DFT results

SrCaPb [Pnma, No. 62] | r2SCAN meta-GGA | a: 8.517 Å | unit-cell edge length b: 5.216 Å | c-axis lattice parameter: 9.669 Å | density: 5.179 g/cm^3 | average nearest-neighbor distance ⟨dNN⟩: 3.309 Å | min. Sr–1NN distance: 3.489 Å; vs lab value: a = 8.509, b = 5.189, c = 9.74 Å (diffraction, on the paper's own axes)
ZrPt₆Cu [P4/mmm, No. 123], P = 8 GPa | r2SCAN meta-GGA | a: 3.921 Å | c-axis lattice parameter: 7.760 Å | density: 18.45 g/cm^3 | average nearest-neighbor distance ⟨dNN⟩: 2.731 Å | min. Cu–1NN distance: 2.718 Å | maximum distance from Cu to its first-shell neighbors: 2.773 Å
Mn₅Tl₂Al [I4/mmm, No. 139] | vdW-DF-cx (remark: not the ground state) | net magnetic moment μ: 1.3 Bohr magnetons per atom
MoRu₃Ni₂ [Amm2, No. 38] | DFT-LDA | N(E) within ~0.2 eV of EF: 1.049 states/eV per atom
Mg₄SSe₂Te [C222, No. 21] | revTPSS | conduction-band effective mass: 0.22 m₀
enargite-type copper selenophosphate, under biaxial strain of -1% in the (001) plane | PBEsol+D3(BJ) | theoretical band gap: 0.2 eV; vs lab value: unstrained Cu3PSe4 (Pmn21): band gap 1.35 eV (optical band gap)
Bi₂S₃ (bismuth(III) sulfide) [P-42₁c, No. 114] | sX-LDA | theoretical lowest direct bandgap: 1.524 eV | 50th-percentile optical transition energy: 3.933 eV; vs lab value: Bi2S3 (Pnma): smallest direct gap 1.7 eV (electrodeposited film)
MnCo₄Te₆ [R-3, No. 148], under biaxial strain of -2% in the (0001) plane | r2SCAN meta-GGA (remark: not the ground state; doubtful) | strain energy: 4.076 meV/atom | mean biaxial stress (tension positive): -1.883 GPa
PbZrTi2O7 [P21/m] | DFT (PBEsol) (remark: doubtful: two programs disagree under PBEsol) | formation energy from the elements: -2.9 eV per atom
CsRbTeSe [P3m1] | MS1 | formation energy from the elements: -1.0 eV per atom
RbAgC₂N₂ [R-3m, No. 166] | DFT (PBEsol) | C13: 13.07 GPa | C33: 49.25 GPa | C44: 0.42 GPa | 50th-percentile optical transition energy: 8.558 eV | Poisson's ratio (Voigt–Reuss–Hill average): 0.415
HfTiTl₄Al₆ [Amm2, No. 38] | HSE06 hybrid DFT | theoretical band gap: 0.0 eV
MgSc₂Se₄ (magnesium scandium selenide) [I-4, No. 82] | optPBE-vdW | cell volume per atom: 30 Å^3/atom
Cd5Be3S7Te [Cm], -2% uniaxial strain along [010] | TASK | theoretical band gap: 2.6 eV
YNiCu [Pmma, No. 51], +2% biaxial (100) strain at constant perpendicular cell length | r2SCAN+rVV10 | N(E) within ~0.2 eV of EF: 0.620 states/eV per atom | strain energy: 8.642 meV/atom | mean biaxial stress (tension positive): 3.759 GPa
Sc2CrAu9 [P4/mmm] | r2SCAN meta-GGA | density: 14.78 g/cm^3 | average nearest-neighbor distance ⟨dNN⟩: 2.922 Å | a: 4.171 Å | c-axis lattice parameter: 12.36 Å | average nearest-neighbor distance at the 12-coordinate Au site: 2.938 Å
Cu₂TiSeTe₂ [Cmc2₁, No. 36] | HSE06 hybrid DFT | theoretical band gap: 0.3 eV
CoPt₃ [Pm-3m, No. 221], under uniaxial strain of -1% in the [001] direction | MS-PBEl | net magnetic moment μ: 0.8 Bohr magnetons per atom; vs lab value: unstrained Co0.25Pt0.75 (Pm-3m): saturation moment per atom 0.7 μB
Cd₄OTe₃ [P3m1, No. 156] | SevenNet-0 (machine-learned potential) | cell volume per atom: 31 Å^3/atom
HfMo₃C₂N₂ [R-3m, No. 166] | DFT (PBEsol) | N(E) within ~0.2 eV of EF: 0.707 states/eV per atom
Ni2V2O7 [C2/c] | PBEsol0 (remark: not the ground state) | net magnetic moment μ: 0.4 Bohr magnetons per atom
Ag₄Ga₄SeSTe₆ [Pm, No. 6] | DFT (PBEsol) | N(E) within ~0.4 eV of EF: 0.439 states/eV per atom
MgHgZnS₃ [P3m1, No. 156] | PET-MAD-S 1.6+D3(BJ) (machine-learned potential) | cell volume per atom: 22 Å^3/atom
C₂₂H₁₈N₄O₆S₂ [P2₁/c, No. 14], under uniaxial strain of +1.5% in the [100] direction | HSE06+D3 | a: 14.25 Å | unit-cell edge length b: 5.137 Å | c-axis lattice parameter: 17.13 Å | density: 1.593 g/cm^3 | average nearest-neighbor distance ⟨dNN⟩: 1.199 Å | min. O–1NN distance: 1.221 Å; vs lab value: C22H18N4O6S2 (P21/c): a = 14.149 Å (single crystal, 123 K, single-crystal X-ray diffraction, on the paper's own axes)